Computed values

GaIn2O6Y [R3, rhombohedral]; SevenNet-0 (machine-learned potential); E_form -2.12 eV atom⁻¹
Cu2NiZn [P4/mmm, tetragonal]; SevenNet-l3i5 (machine-learned potential); E_form -0.13 eV atom⁻¹
FeMnNi3Pt3 [P4mm, tetragonal]; MACE-MPA-0 (machine-learned potential); softest optical mode frequency at q = 0 (negative if unstable) 94.49 1/cm
Co2NiRu2 [R3m, rhombohedral]; SevenNet-l3i5 (machine-learned potential); bulk modulus B_0 164 GPa
N5Sc4Y [C2/m, monoclinic]; PET-MAD-S 1.6+D3(BJ) (machine-learned potential); E_form -2.23 eV atom⁻¹
MoS4W, 2D sheet, both in-plane lattice constants changed by +1%; Stillinger-Weber (force field); strain energy E_s 2.502 meV/atom; avg. in-plane σ_2D (tension > 0) 1.384 N/m
Mn2STe [Pm, monoclinic], +1.5% strain along [100], no Poisson relaxation; PET-OMat-S (machine-learned potential) (remark: doubtful: it relaxed to a cell whose proportions differ from the given one's by over 8%); strain energy E_s 0.668 meV/atom; applied uniaxial stress (σ > 0 for tension) 0.578 GPa
antiperovskite BPbSc3; PET-OMAD-S (machine-learned potential); polycrystalline longitudinal elastic wave velocity v_l 5.372 km/s; S-wave velocity of the polycrystalline material 3.393 km/s; Debye temperature from elastic constants 410.7 K
ZrNCl, sheet; r2SCAN; EA 4.74 eV
AuLuSn [F-43m, cubic]; SCAN; atomic volume 23.3 Å³ per atom; vs measured: volume 23.58 Å³/atom (diffraction)
ReMoO6 [P4/mmm], -1% uniaxial strain along [100]; PBEsol; unit-cell edge length c 7.548 Å; density 5.926 g/cc; average nearest-neighbour interatomic distance 1.863 Å; min. Mo–1NN distance 1.863 Å; first-shell Mo bond distance (max.) 1.924 Å; mean ε_trans 0.077 %
BaO6PbZr2 [P4/mmm, tetragonal]; GW (G₀W₀@PBE); calculated energy gap 3.92 eV